At the MACE-MPA-0 (machine-learned potential) level, Sc2TiRh3 [P4/mmm] shows a shear modulus (Hill average) of 48.08 GPa, a Young's modulus (Hill average) of 129.8 GPa, an elastic constant C11 of 210.8 GPa, an elastic constant C12 of 122.8 GPa, an elastic constant C13 of 113.4 GPa and an elastic constant C33 of 182.0 GPa.

At the DFT-HSE06 level, a neutral Mo vacancy (3-fold site) in Ta3Mo3Al2C4 [P-3m1] (48-atom cell, from the pure elements) (remark: doubtful: it includes the strain energy of another functional's geometry) shows a formation energy of 1.22 eV.

According to DSH, a neutral O-site vacancy (V_O) in monoclinic Cs2UO2Cl4 [C2/m, no. 12] (36 atoms per supercell) has a calculated gap between filled and empty levels of 4.877 eV, a net spin moment of the cell of 2 μB and a largest spin moment on one atom of 1.413 μB.

According to HLE17, the (100) surface of Hg3SSe2 [Cmc21] (6.4 Å film) has an ionization potential of 7.09 eV.

At the r²SCAN+D3(BJ) level, a Fe-for-Te substitution (Fe_Te) in β-GaTe (substituted fraction x = 1/16) shows a substitution energy of 3.86 eV.

At the EV93 level, KMnCl3 [P21/m] (remark: not the ground state) shows a largest spin moment on one atom of 4.464 μB. As measured, KMnCl3 (α, Pnma) has an ordered moment of 4.6 μB (for Mn).

According to DFT (LDA), La3Y5S8 [R-3m] has a density of states within about 0.4 eV of the Fermi level of 0.455 states/eV per atom.

At the r²SCAN+D3(BJ) level, a 2D slab of trigonal H2P2ZrO6 [P-3, no. 147] (2L) (remark: doubtful) shows a hole mass (harmonic mean over directions) of 2.780 m_e.

According to DFT-PBEsol, V8CdIr7 [I4mm] (middle pair) has a density of states within about 0.4 eV of the Fermi level of 0.958 states/eV per atom.

At the DFT-HSE06 level, a thin film exposing the (010) face of Sc3Ta2NbC6 (~14 Å thick ({11-20} of the parent hexagonal lattice), outermost Sc replaced by Zr) shows a work function of 3.83 eV.

According to DFT-PBEsol, a neutral O interstitial in LiVO2 [I41/amd] (32-atom cell) (remark: doubtful) has a net spin moment of the cell of 0.003 μB.

At the LDA (VWN) level, an Al-for-As substitution (Al_As) in hexagonal Ti2CAs [P63/mmc, no. 194] (x_Al = 25%) shows a density of states within about 0.4 eV of the Fermi level of 0.528 states/eV per atom.

According to DFT-r2SCAN, orthorhombic CdZn5Se6 [C222, no. 21] has a lattice constant a of 5.744 Å, a lattice constant b of 17.21 Å and a lattice constant c of 5.745 Å.

According to DFT-r2SCAN, monoclinic Sr2Ga2Ge [C2/m, no. 12] has a shortest distance between two atoms of 2.404 Å.

According to SevenNet-l3i5 (machine-learned potential), a Pb-for-Sn substitution (Pb_Sn) in tetragonal CoSn2 [I4/mcm, no. 140] (substituted fraction x = 1/16) has a substitution energy of 0.52 eV.

According to BLYP, the (010) face of orthorhombic Sr2Au2Sb [Immm, no. 71] (9.9 Å thick) has a work function of 2.88 eV.

According to DFT-r2SCAN, a neutral S-on-Se antisite in Ba3SSe2 [P-3m1] (24-atom cell, from the pure elements) has a formation energy of -0.05 eV.

At the DFT-HSE06 level, a Cd-for-Ga substitution (Cd_Ga) (site 1 of 5) in orthorhombic InGa5P2As4 [Pmm2, no. 25] (substituted fraction x = 1/10) shows a calculated widest gap near the Fermi level of 1.145 eV and a calculated gap between filled and empty levels of 0.000 eV.

According to EV93, the (010) face of orthorhombic V3Mo [Cmcm, no. 63] (16.8 Å thick) has a calculated band gap of 0.00 eV.

According to DFT-HSE06, the (010) face of monoclinic La2MnNiO6 [P21/c, no. 14] (8.1 Å thick) has a calculated band gap of 2.27 eV. Experimentally, bulk La2MnNiO6 (P21/c) has a band gap of 1.4 eV.

According to PBEsol+DMFT, Nb substituting for Ta in wolframite-type ScTaO4 [P2/c] (1 in 4) has a largest lasting moment of a d shell in the paramagnet of 0.051 μB and a largest instantaneous moment of a d shell of 1.354 μB.

According to DFT-HSE06, the (10-10) surface of TaW4Mo [P-3m1] (11.7 Å film) has a density of states within about 0.2 eV of the Fermi level of 0.454 states/eV per atom.

At the r²SCAN+D3(BJ)-ATM level, a Ga-for-Zn substitution (Ga_Zn) in rhombohedral ZnInPS [R3m, no. 160] (substituted fraction x = 1/7) shows a net spin moment of the cell of 0.926 μB and a largest spin moment on one atom of 0.227 μB.

At the HLE16 level, hexagonal CaAlAsO [P63mc, no. 186] shows a mean electronic relative permittivity of 5.604, a long-wavelength refractive index (mean over directions) of 2.367 and a birefringence (extraordinary less ordinary index) of -0.417.

At the DFT-r2SCAN level, orthorhombic Sc3As2S [Immm, no. 71] shows a density of states within about 0.2 eV of the Fermi level of 0.293 states/eV per atom.

At the PBEsol+U level, perovskite KUO3 shows a largest spin moment on one atom of 0.864 μB. In the lab, it shows an ordered moment of 0.2 μB (for U, low-temperature neutron powder diffraction).

According to DFT-r2SCAN, a neutral Si vacancy (4-fold site) in RhSi2 [Cmce] (48-atom cell) has a mean outward shift of the defect site's first shell of neighbours of -0.077 Å and a largest shift of a host atom of 0.166 Å.

According to DFT-HSE06, triclinic RbSeO4F [P-1, no. 2] has a calculated band gap of 5.29 eV.

At the HSEsol level, tetragonal Ti2AlSn [P4/mmm, no. 123] shows a density of states within about 0.4 eV of the Fermi level of 0.467 states/eV per atom.

At the DFT-r2SCAN level, a Ga-for-Ge substitution (Ga_Ge) (site 1 of 2) in tetragonal BeCdGe2As4 [I-4, no. 82] (substituted fraction x = 1/10) shows a lattice constant a of 5.658 Å, a lattice constant c of 11.20 Å, a mean distance from the doped site to its 4 nearest neighbours of 2.469 Å and a change in volume per atom of -0.122 %.

According to LC-ωPBE, a Mo-for-Re substitution (Mo_Re) (7-fold site) in monoclinic ReI3 [P21/m, no. 11] (substituted fraction x = 1/6) has a net spin moment of the cell of 1 μB.

According to DFT-r2SCAN, wolframite InTaO4 has a shear modulus (Hill average) of 76.27 GPa, a Young's modulus (Hill average) of 201.8 GPa, a Poisson's ratio (Hill average) of 0.323, a longitudinal speed of sound in a polycrystal of 5.969 km/s, a transverse speed of sound in a polycrystal of 3.052 km/s and an elastic Debye temperature of 442.6 K.